Na4CuMn5O10 (space group C2/m) | r2SCAN | net spin moment 0.00 Bohr magnetons per atom
PbCuO2 (space group #74) | r2SCAN | net spin moment 0.00 Bohr magnetons per atom
CsNa2H3 (space group #139) | r2SCAN | net spin moment 0.00 Bohr magnetons per atom
LiSbSe2 (space group #166) | r²SCAN+rVV10 | net spin moment 0.00 Bohr magnetons per atom
YOs2Si2 (space group I4/mmm) | PBE | net spin moment 0.00 Bohr magnetons per atom
CNSF3 (space group Cmc21) | r²SCAN+D4 | net spin moment 0.00 Bohr magnetons per atom
MgTiCu2 (space group P4/mmm) | r2SCAN | net spin moment 0.15 Bohr magnetons per atom
MnCuP (space group P4/nmm) | r²SCAN+rVV10 | net spin moment 0.00 Bohr magnetons per atom
HfCuSn (space group #194) | r2SCAN | net spin moment 0.00 Bohr magnetons per atom
scheelite-type NaReO4 | optB86b-vdW | net spin moment 0.00 Bohr magnetons per atom
CsCu4Se4 (space group #87) | r2SCAN | net spin moment 0.00 Bohr magnetons per atom
hexagonal Co2Ge (space group P63/mmc) | r2SCAN | net spin moment 0.00 Bohr magnetons per atom
RbVMoCl6 (space group #156) | r²SCAN+rVV10 | net spin moment 0.00 Bohr magnetons per atom
hexagonal La2O3 | PBE | net spin moment 0.00 Bohr magnetons per atom
BaFeO3 (space group #160) | r²SCAN+U | net spin moment 0.00 Bohr magnetons per atom [experiment: BaFeO3 (cubic perovskite, Pm-3m): saturation moment per atom 0.7 μB (powder, in a saturating field, magnetisation)]
PbVO(BO3) (space group #62) | r2SCAN (remark: the magnetic order is undecided) | net spin moment 0.00 Bohr magnetons per atom
SmMgN2S (space group #129) | r²SCAN+rVV10 (remark: 4f moments left out) | net spin moment 0.00 Bohr magnetons per atom
SrHfO3 (space group Pnma) | r²SCAN+rVV10 | net spin moment 0.00 Bohr magnetons per atom
FeCo2Ni (space group #225) | r2SCAN | net spin moment 1.78 Bohr magnetons per atom
KPt2Bi2 (space group #11) | r²SCAN+rVV10 | net spin moment 0.00 Bohr magnetons per atom
Na2O (space group #129) | r2SCAN | net spin moment 0.00 Bohr magnetons per atom
half-Heusler GdNiBi | PBE | net spin moment 0.00 Bohr magnetons per atom
LiMoF6 (space group #225) | r2SCAN | net spin moment 0.12 Bohr magnetons per atom
half-Heusler LaPtBi (space group F-43m) | PBE | net spin moment 0.00 Bohr magnetons per atom